DFT results

- Cu2GaAlTe4 [I-4, #82]: AMSET without the carriers' screening of phonons (r²SCAN's bands fitted to HSE06's, with spin-orbit coupling) POP share of the total hole scattering rate at 600 K (pure crystal) 91 %, thermoelectric power factor (PF) anisotropy ratio, best/worst axis, with hole doping optimized for the best axis (AMSET, T = 600 K) 1.0, maximum p-type power factor along the best axis at 600 K from AMSET 26.8 μW/(cm K²), AMSET-predicted p-type electrical conductivity at a carrier density of 10¹⁹ cm⁻³ and T = 600 K 101 S/cm, hole mobility at p = 10¹⁹ cm⁻³ and 600 K (AMSET) 63 cm² V⁻¹ s⁻¹
- Pd5In3 [Pbam, #55]: r2SCAN mean atomic volume 16.7 Å3/atom; vs lab value: volume = 16.35 Å³/atom (diffraction)
- zircon-type ZrSiO4: PBE0 (remark: without LO-TO splitting) highest Γ-point phonon frequency 1018 cm^-1; vs lab value: highest zone-centre phonon = 1008 cm⁻¹ (zircon, tetragonal, Raman spectroscopy)
- Hf2MoCr3 [R-3m]: optB88-vdW mean atomic volume 15.5 Å3/atom
- LuPdP [Pnma, #62], (210) surface plane: r²SCAN+rVV10 ionization energy 3.84 eV
- BaNiF4 [Cmc21]: r²SCAN+U density ρ 5.16 g/cm^3, energy relative to competing phases 2 meV per atom
- NaTlO2 [R-3m, #166], NM calculation: r²SCAN+U density ρ 8.02 g/cm^3
- CuMnInSe3 [P-4]: a learned potential, harmonic, on a structure that the potential relaxed and DFT didn't minimum optical mode frequency at Γ from a machine-learning force field (MLFF, imaginary modes negative) 34 cm^-1, highest zone-centre mode wavenumber from an ML force field neglecting LO/TO splitting 253 cm^-1, lowest cell-doubling zone-boundary phonon frequency (MLIP, imaginary modes shown as negative) 21 cm^-1, largest imaginary phonon frequency from a machine-learning potential (given as negative, 0 if none) 0 cm^-1, upper limit of the phonon spectrum predicted by an ML potential 253 cm^-1, first moment of the normalised phonon DOS from a machine-learned potential 145 cm^-1
- Sc2TiN3 [I4/mmm, #139]: r2SCAN rigidity modulus 184 GPa, elastic modulus (E) 437 GPa
- Hg2Cd2ZnTe5 [I-4m2, #119]: TASK calculated Eg^dir − Eg (TASK) 0.00 eV
- TiS [P63/mmc]: r²SCAN+rVV10 charge-current spin polarization Pj (majority spin positive) 0.00 %, root mean square Fermi velocity 2.84 10⁵ m/s, minimum plasma frequency over all directions 3.11 eV, ρ0λ 15.3 10⁻¹⁶ Ω m², resistivity times electron mean free path along the axis where the product is smallest 14.8 10⁻¹⁶ Ω m², ρ0λ along the worst transport axis 16.4 10⁻¹⁶ Ω m²
- CaPb6Sn2 [Immm, #71]: r2SCAN calculated band gap 0.00 eV
- In4As3Te [I-42m]: the Boltzmann equation for a metal (on r²SCAN's electron-phonon coupling, with PBEsol's spin-orbit correction) electron MFP at 300 K (r²SCAN, incl. SOC correction if any) 7.4 nm, phonon-limited electrical resistivity at 300 K (r2SCAN, including any spin-orbit correction) 41.94 uOhm cm, 300 K resistivity of 8-nm-wide square nanowires from r2SCAN, corrected for spin-orbit interaction where applicable 72.2 uOhm cm, r2SCAN Drude scattering time τ of electrons at 300 K, including any SOC correction 9.5 fs, resistivity anisotropy ρ_max/ρ_min (r2SCAN, with any spin-orbit correction) 1.27, phonon-limited resistivity at 300 K along the most conductive direction (r2SCAN, with any spin-orbit correction) 38.99 uOhm cm
- Ga2TeSe2 [I4_1md, #109]: HISS calculated bandgap energy Eg from HISS 2.89 eV, calculated HISS minimum direct gap minus fundamental gap 0.10 eV
- CuGeAsTe [R3m]: r²SCAN+rVV10 thermal-conductivity-weighted median phonon mean free path at 300 K from r2SCAN BTE calculations 64.7 nm, 4-phonon to total scattering rate ratio for heat-carrying modes (phonon BTE, r2SCAN, 300 K) 12.2 %
- MnCuAl2 [I4/mmm, #139]: r2SCAN highest magnetic moment on any atom 3.08 μ_B, saturation magnetization 0.00 T, absolute DOS spin polarization at EF 0.00 %, energy by which FM order is favored over the best competing order -165 meV per magnetic atom